Calculated properties

Task: estimate the AM05 result for the hafnium titanium phosphide HfTi₃P₂ in #107.
Answer: density of states within about 0.2 eV of the Fermi level 0.550 states/eV per atom

Q: What does r2SCAN+rVV10 give for intermetallic HfIrCu in #63?
A: The formation energy is -0.66 eV per atom.

Task: estimate the PET-OMAD-S (machine-learned potential) result for Cu2HgHfS3Se in Cm (remark: without LO-TO splitting).
Answer: highest zone-center phonon 359 cm⁻¹

Task: estimate the SevenNet-0 (machine-learned potential) result for the calcium cobalt ruthenium germanide CaCoRuGe₂ in #22 (F222 site ordering).
Answer: volume 17.6 Å³ per atom

Q: What does DFT-r2SCAN give for γ-CsI₃Pb?
A: The bulk modulus is 13 GPa.
In experiments on it, the bulk modulus is 14 GPa (powder, synchrotron XRD in a diamond anvil cell).

Q: What does DFT (LDA) give for intermetallic Co₅Al₄ in #139 (-3% equibiaxial strain in (001))?
A: The calculated band gap is 0.00 eV.

Task: estimate the PET-OMat-S (machine-learned potential) result for intermetallic Mg₅Sn₃ in #123 (remark: without LO-TO splitting).
Answer: highest zone-center phonon 204 cm⁻¹

Task: estimate the MS1 result for intermetallic CoNi₄Al₅ in #156.
Answer: magnetic moment 0.21 μB per atom

Q: What does DFT-PBEsol give for Sr2Ca2As2Se in I4/mmm (at 1 GPa)?
A: The calculated smallest direct gap is 0.501 eV.

Task: estimate the r2SCAN-L result for WTiCrC3 in P-6m2 (P-6m2 order with 0% unlike pairs) (remark: doubtful: it includes the strain energy of another functional's geometry).
Answer: energy relative to the P3m1 order 5.249 meV/atom

Q: What does DFT-PBEsol give for RbLiHgTe2 in I-4m2?
A: The bulk modulus is 21 GPa.

Task: estimate the EAM (force field) result for intermetallic Zr₅Ni₃ in #123.
Answer: bulk modulus 118 GPa

Task: estimate the SevenNet-l3i5 (machine-learned potential) result for the cerium iridium oxide Ce₆IrO₁₂ in #148 (remark: without LO-TO splitting).
Answer: highest zone-center phonon 465 cm⁻¹

Task: estimate the vdW-DF-cx result for LaLuN₄O₂Ta₂ in #42 (remark: doubtful: it includes the strain energy of another functional's geometry).
Answer: formation energy -2.22 eV per atom

Q: What does SCAN+rVV10 give for WAl2Mo2C5 in R3m (remark: doubtful: it includes the strain energy of another functional's geometry)?
A: The formation energy is 0.19 eV per atom.

Q: What does r2SCAN+SOC give for ZrCoGe in Pnma (+1% biaxial strain in the (001) plane)?
A: The density of states within about 0.4 eV of the Fermi level is 0.671 states/eV per atom.

Q: What does MACE-MPA-0 (machine-learned potential) give for intermetallic Ir₃RhCo₆ in #156 (remark: without LO-TO splitting)?
A: The highest zone-center phonon is 254 cm⁻¹.

Task: estimate the r2SCAN+SOC result for anatase HfO₂.
Answer: calculated band gap 5.03 eV
In the lab, HfO2 (phase not stated) shows a band gap of 6.0 eV.

Q: What does DFT-HSE06 give for BrCuSSr in #129?
A: The calculated smallest direct gap is 2.042 eV.

Q: What does rMS-RPBEl give for intermetallic FeIrPt₆ in #139?
A: The density of states within about 0.2 eV of the Fermi level is 0.773 states/eV per atom, the spin polarisation near the Fermi level is 8.52 % and the largest spin moment on one atom is 3.428 μB.

Task: estimate the PBEsol+D3(BJ) result for O₂S in #41 (at a pressure of 3 GPa).
Answer: hole mass (harmonic mean over directions) 1.566 m_e

Task: estimate the PET-MAD-S 1.6 (machine-learned potential) result for the gold tin bismuth antimonide Au₄Sn₂BiSb in #66.
Answer: shear modulus (Hill average) 11.23 GPa, Young's modulus (Hill average) 32.22 GPa, highest zone-centre vibration of the computed cell 131.8 cm⁻¹, energy relative to the I4/mmm order 0.780 meV/atom, Poisson's ratio (Hill average) 0.434 and longitudinal speed of sound in a polycrystal 2.857 km/s

Task: estimate the DFT-r2SCAN result for Pb2HgS2Te in Cm.
Answer: formation energy -0.40 eV per atom

Task: estimate the DFT-PBEsol result for NbO₁₀SbTa₂ in #8 (remark: doubtful).
Answer: hole mass (harmonic mean over directions) 2.067 m_e